Simulation summary

Within EAM (force field), Co2Cu [I4/mmm] is found to have a polycrystalline shear modulus in the Voigt-Reuss-Hill approximation of 61.56 GPa, a VRH-averaged elastic modulus E of 163.0 GPa, a C11 of 266.5 GPa, a C12 of 66.97 GPa, a C13 of 130.7 GPa and a C33 of 195.8 GPa. B2NP [P3m1] was studied in DFT-PBEsol, where its polycrystalline shear modulus in the Voigt-Reuss-Hill approximation equals 191.0 GPa, its VRH-averaged elastic modulus E equals 446.0 GPa, its C11 equals 462.6 GPa, its C12 equals 92.87 GPa, its C13 equals 63.87 GPa and its C33 equals 666.0 GPa. MgCdZn4S6 [R3m] was studied in MACE-MPA-0 (machine-learned potential), where its polycrystalline shear modulus in the Voigt-Reuss-Hill approximation equals 25.16 GPa, its VRH-averaged elastic modulus E equals 66.62 GPa, its C11 equals 98.85 GPa, its C12 equals 48.07 GPa, its C13 equals 38.72 GPa and its C33 equals 119.5 GPa. Within EAM (force field), Fe4PtNi2 [R-3m] is found to have a polycrystalline shear modulus in the Voigt-Reuss-Hill approximation of 65.78 GPa, a VRH-averaged elastic modulus E of 176.6 GPa, a C11 of 319.9 GPa, a C12 of 139.2 GPa, a C13 of 104.2 GPa and a C33 of 341.6 GPa. MnNbP2 [P-3m1] was studied in MACE-MPA-0 (machine-learned potential), where its polycrystalline shear modulus in the Voigt-Reuss-Hill approximation equals 92.49 GPa, its VRH-averaged elastic modulus E equals 229.6 GPa, its C11 equals 209.1 GPa, its C12 equals 96.60 GPa, its C13 equals 111.5 GPa and its C33 equals 297.3 GPa. Within MACE-MPA-0 (machine-learned potential), ScInSi2O7 [C2/m] is found to have a polycrystalline shear modulus in the Voigt-Reuss-Hill approximation of 65.50 GPa, a VRH-averaged elastic modulus E of 171.7 GPa, a highest Γ-point phonon frequency of the simulation cell of 1085 cm⁻¹, an energy per atom referenced to the C2 atomic arrangement of -4.062 meV atom⁻¹, a polycrystalline Poisson's ratio ν (Hill average) of 0.310 and a polycrystalline longitudinal elastic wave velocity vl of 7.660 km s⁻¹. Zn5Se2Te3 [Cm] was studied in MACE-MPA-0+D3(BJ) (machine-learned potential), where its polycrystalline shear modulus in the Voigt-Reuss-Hill approximation equals 21.88 GPa and its VRH-averaged elastic modulus E equals 57.92 GPa. Within DFT-PBEsol, AlInN2 [P4/mmm] is found to have a polycrystalline shear modulus in the Voigt-Reuss-Hill approximation of 135.8 GPa, a VRH-averaged elastic modulus E of 334.1 GPa, a C11 of 414.1 GPa, a C12 of 61.90 GPa and a C13 of 141.6 GPa. GaYN2 [Cm] was studied in PET-MAD-S 1.6 (machine-learned potential), where its polycrystalline shear modulus in the Voigt-Reuss-Hill approximation equals 49.57 GPa, its VRH-averaged elastic modulus E equals 131.9 GPa, its polycrystalline Poisson's ratio ν (Hill average) equals 0.330, its polycrystalline longitudinal elastic wave velocity vl equals 5.941 km s⁻¹, its transverse sound velocity vt of the polycrystalline aggregate equals 2.991 km s⁻¹ and its elastic Debye temperature θD equals 414.5 K. Pt3Zn2Al [P4/mmm] was studied in PET-OMat-S (machine-learned potential), where its polycrystalline shear modulus in the Voigt-Reuss-Hill approximation equals 62.52 GPa, its VRH-averaged elastic modulus E equals 167.2 GPa, its C11 equals 289.0 GPa, its C12 equals 92.15 GPa, its C13 equals 141.1 GPa and its C33 equals 218.2 GPa. Within MACE-MPA-0 (machine-learned potential), Ni3Cu3Sn2 [Amm2] is found to have a polycrystalline shear modulus in the Voigt-Reuss-Hill approximation of 49.15 GPa and a VRH-averaged elastic modulus E of 131.0 GPa. Within MACE-MPA-0 (machine-learned potential), V6Cu2CO [P4/mmm] is found to have a polycrystalline shear modulus in the Voigt-Reuss-Hill approximation of 52.69 GPa, a VRH-averaged elastic modulus E of 137.2 GPa, a C11 of 246.3 GPa, a C12 of 89.88 GPa, a C13 of 63.81 GPa and a C33 of 149.6 GPa. MnFePdPt [Pmm2] was studied in PET-OMat-S (machine-learned potential) (remark: not the ground state), where its polycrystalline shear modulus in the Voigt-Reuss-Hill approximation equals 70.46 GPa, its VRH-averaged elastic modulus E equals 183.8 GPa, its polycrystalline Poisson's ratio ν (Hill average) equals 0.305, its polycrystalline longitudinal elastic wave velocity vl equals 4.595 km s⁻¹, its transverse sound velocity vt of the polycrystalline aggregate equals 2.436 km s⁻¹ and its elastic Debye temperature θD equals 333.1 K. YAlN2 [C2/m] was studied in DFT-PBEsol, where its polycrystalline shear modulus in the Voigt-Reuss-Hill approximation equals 59.97 GPa, its VRH-averaged elastic modulus E equals 155.8 GPa, its polycrystalline Poisson's ratio ν (Hill average) equals 0.299, its polycrystalline longitudinal elastic wave velocity vl equals 6.943 km s⁻¹ and its transverse sound velocity vt of the polycrystalline aggregate equals 3.716 km s⁻¹. Experiment gives InP (F-43m) a shear modulus of 34.3 GPa (isotropic average of measured elastic constants) and a Young's modulus of 86 GPa. Within GFN1-xTB (tight binding), rock-salt InP is found to have a polycrystalline shear modulus in the Voigt-Reuss-Hill approximation of 51.13 GPa, a VRH-averaged elastic modulus E of 130.9 GPa, a C11 of 259.1 GPa, a C12 of 19.69 GPa and a C44 of 26.48 GPa. Within PET-OMat-S (machine-learned potential), YNbC2 [R-3m] is found to have a polycrystalline shear modulus in the Voigt-Reuss-Hill approximation of 138.1 GPa, a VRH-averaged elastic modulus E of 335.2 GPa, a C11 of 373.3 GPa, a C12 of 101.3 GPa, a C13 of 112.9 GPa and a C33 of 356.0 GPa.